DFT (r2SCAN) run on hexagonal RbAgNO3F in P-6m2 finished: density = 3.95 g/cm³, energy above competing phases = 33 meV/atom, cohesive energy = 3.60 eV/atom
DFT (r2SCAN) run on AlSi3 in I-42d finished: density = 2.13 g/cm³, energy above competing phases = 239 meV/atom, cohesive energy = 4.16 eV/atom, states at Fermi level = 0.52 per eV per atom
DFT (r2SCAN) run on monoclinic Fe4SrSi2P2 in C2/m finished: volume = 16 Å³/atom
r2SCAN+U run on orthorhombic ZrScCoO5 in Pbam finished: density = 5.46 g/cm³, energy above competing phases = 113 meV/atom
r2SCAN+rVV10 run on monoclinic Ru2ZrO7 in P2_1/c finished: energy of formation = -1.9 eV/atom
DFT (r2SCAN) run on trigonal Fe4NaN4 in P-3m1, (0001) facet finished: surface energy = 0.9 J/m2
DFT (r2SCAN) run on orthorhombic SnLa2BaTe2 in Pmmn finished: net moment = 0.0 μB/atom
DFT (r2SCAN) run on monoclinic Be23Si3P14 in Pm finished: density = 2.23 g/cm³, energy above competing phases = 95 meV/atom, cohesive energy = 3.93 eV/atom
r2SCAN+rVV10 run on cubic Cs8TeS in Fm-3m finished: net moment = 0.0 μB/atom
r2SCAN+rVV10 run on monoclinic Ta3SiBi2 in C2 finished: calculated band gap = 0.0 eV
r2SCAN+rVV10 run on orthorhombic IrScBiO6 in P2_12_12 finished: net moment = 0.0 μB/atom
DFT (r2SCAN) run on monoclinic Si2Te3 (silicon telluride) in C2/c finished: net moment = 0.0 μB/atom
DFT (r2SCAN) run on monoclinic W2BaO7 in P2_1/c finished: energy of formation = -2.6 eV/atom
r2SCAN+DMFT at 600 K with a fixed double counting run on orthorhombic GaFe2Y2Ge2Si in Amm2, double counting: fixed, bands: r2scan, kelvin: 600 finished: magnetic ions' share of the states at the poorer edge of the gap by DMFT, taken as 0 if there is no gap or a wide band sets it = 0.00 %
DFT (r2SCAN) run on monoclinic NbSc2O5 in C2/m finished: volume = 13 Å³/atom
DFT (r2SCAN) run on Cu2TiAl in Fm-3m finished: shear modulus = 67 GPa, Young's modulus = 175 GPa
r2SCAN+DMFT at 600 K with a fixed double counting run on hexagonal Fe3Mn8Nb2Hf5Sc in P-6m2, double counting: fixed, bands: r2scan, kelvin: 600 finished: magnetic ions' share of the states at the poorer edge of the gap by DMFT, taken as 0 if there is no gap or a wide band sets it = 0.00 %
r2SCAN+rVV10 run on monoclinic Rh2Nb3As2 in C2/m finished: net moment = 0.0 μB/atom
r2SCAN+U run on Fe3H9S2O15 in P1 finished: density = 3.01 g/cm³, energy above competing phases = 2 meV/atom; vs experiment: Fe3H9S2O15 (hydronium jarosite, R-3m): density 3.01 g/cm³
DFT (r2SCAN) run on rhombohedral ScYO2 in R-3m, (10-14) facet finished: work function = 2.8 eV
DFT (r2SCAN) run on Ba3SnO in Cmcm finished: volume = 33 Å³/atom; vs experiment: Ba3SnO (Pm-3m): volume 32.34 Å³/atom (diffraction)
PBEsol+U+V (U and V by linear response) run on tetragonal IrMgSr2O6 in I4/m, element: Ir finished: largest moment of an atom by PBEsol+U+V = 1.09 μB
r2SCAN+rVV10 run on orthorhombic BiAgSr in Pnma, (100) facet finished: surface energy = 0.8 J/m2
DFT (r2SCAN) run on rhombohedral Ni7Ta6 in R-3m finished: net moment = 0.0 μB/atom